{"formula": "chalcopyrite MgSiP2", "sg": "I-42d", "case": "-1.5% uniaxial strain along [110]", "experiment": "unstrained MgSiP2 (I-42d): volume 20.65 Å³/atom (diffraction)", "xc": "PBEsol", "mean atomic volume [Å3/atom]": 20.6}
{"formula": "double perovskite Ba2FeMoO6", "sg": "Fm-3m", "experiment": "ordered moment 4.1 μB (for Fe, 10 K, neutron powder diffraction)", "xc": "LAK", "mean density of states in a window of roughly ±0.2 eV centred on EF [states/eV per atom]": 0.183, "spin polarization near the Fermi level [%]": -100, "largest atomic spin magnetic moment [μB]": 3.957}
{"formula": "BaHfO8Ta2", "sg": "No. 164", "xc": "r2SCAN", "effective mass of electrons [m_0]": 0.98}
{"formula": "Al5Cu2Ti", "sg": "No. 139", "xc": "MACE-MPA-0 (machine-learned potential)", "mean atomic volume [Å3/atom]": 14.3}